DFT results

Calculations on monoclinic Ru₃WO₈ [P2/m, monoclinic] with revTPSS yield a density of states within about 0.4 eV of the Fermi level of 0.589 states/eV per atom.
Calculations on orthorhombic FeCaB₃O₇ [Cmme, orthorhombic] with PBE+U yield an energy of formation of -2.8 eV per atom.
Calculations on tetragonal AgCuCoTi [P4mm, tetragonal] with LDA yield a density of states within about 0.2 eV of the Fermi level of 0.879 states/eV per atom.
With WC, we obtain for orthorhombic AlB₅N₃P₃ [Amm2, orthorhombic] (at 3 GPa) (remark: doubtful) a density of states within about 0.4 eV of the Fermi level of 0.129 states/eV per atom.
Calculations on rhombohedral ordered Mg₀.₅Zn₀.₅Se [R3̄m, rhombohedral] with LDA yield a lowest optical phonon at the zone centre (negative if imaginary) of 72.08 cm⁻¹.
With PBEsol, we obtain for tetragonal VWGeSi₃ [P4mm, tetragonal] an energy of formation of -0.4 eV per atom.
With PBE, we obtain for orthorhombic ordered Hf₀.₂₅Zr₀.₇₅O₂ [C222, orthorhombic] (remark: doubtful) a hole mass (harmonic mean over directions) of 1.193 m_e.
With r2SCAN, we obtain for Y2Al3N5 [Immm] a volume of 11 Å³ per atom.
Calculations on monoclinic Cd₃PbS₂Se₂ [Cm, monoclinic] (+2% biaxial strain in the (100) plane, other dimensions held) with PBEsol yield a mean electron mass of 0.26 electron masses.
Calculations on Al4PAs2Sb [Pm] (-0.75% biaxial strain in the (010) plane) with PBEsol (remark: without LO-TO splitting) yield a top optical phonon of 421 cm⁻¹.
Calculations on orthorhombic Cr₂MoSi₆ [C222, orthorhombic] with SevenNet-l3i5 (machine-learned potential) yield a volume of 13 Å³ per atom.
Calculations on Hf2Zr2SnO10 [R-3m] with PBEsol yield a mean electron mass of 2.11 electron masses.
Calculations on monoclinic Sn₂MgGeO₄ [Cm, monoclinic] with rev-vdW-DF2 yield a mean electron mass of 2.44 electron masses.
Calculations on Cs2SiBrI5 [I4mm] with r2SCAN yield a volume of 42 Å³ per atom.
With PET-OMat-S (machine-learned potential), we obtain for rhombohedral Ru₈HfSc₃ [R3m, rhombohedral] a shear modulus (Hill average) of 49.78 GPa, a Young's modulus (Hill average) of 137.9 GPa, an elastic constant C11 of 285.2 GPa, an elastic constant C12 of 165.2 GPa, an elastic constant C13 of 148.1 GPa and an elastic constant C33 of 302.6 GPa.
With HSE06@PBE, we obtain for monoclinic ordered GaP₀.₅As₀.₅ [Cm, monoclinic] (-3% biaxial strain in the (100) plane) a calculated smallest direct gap of 1.883 eV. As measured, GaP0.5As0.5 (alloy, F-43m) has a smallest direct gap of 2.04 eV (polycrystal, 1e+17 carriers per cm³, 300 K, electroreflectance).
With SevenNet-l3i5+D3(BJ) (machine-learned potential), we obtain for monoclinic Ta₂YLaO₈ [P2, monoclinic] (-0.8% uniaxial strain along [001]) a volume of 13 Å³ per atom.
Calculations on monoclinic CdZnSi₂O₆ [Cm, monoclinic] (-0.75% biaxial strain in the (010) plane) with PBEsol yield an energy relative to the unstrained cell of 1.563 meV/atom and a mean in-plane stress, positive in tension of -3.126 GPa.
With LAK, we obtain for Cs2VPbBr6 [Fm-3m] (remark: doubtful: it includes the strain energy of another functional's geometry) an energy of formation of -1.7 eV per atom.
With PBEsol, we obtain for tetragonal Zr₂PbCaO₆ [P4/mmm, tetragonal] a volume of 14 Å³ per atom.
Calculations on monoclinic Ta₃Te₅Se [Cm, monoclinic] with r2SCAN yield a volume of 26 Å³ per atom.
Calculations on orthorhombic ordered FeAs₀.₅Sb₀.₅ [Amm2, orthorhombic] (+3% biaxial strain in the (001) plane) with r2SCAN yield a net moment of 1.0 μB per atom.
With Vashishta (force field), we obtain for beta-cristobalite SiO₂ [I4̄2d, tetragonal] (+1.5% biaxial strain in the (001) plane) a volume of 15 Å³ per atom. When unstrained SiO2 (P3121) is measured, the volume is 12.56 Å³/atom (diffraction).
Calculations on cubic Fe₄LaP₁₂ [Im3̄, cubic] with r2SCAN (remark: doubtful) yield a density of states within about 0.4 eV of the Fermi level of 0.282 states/eV per atom.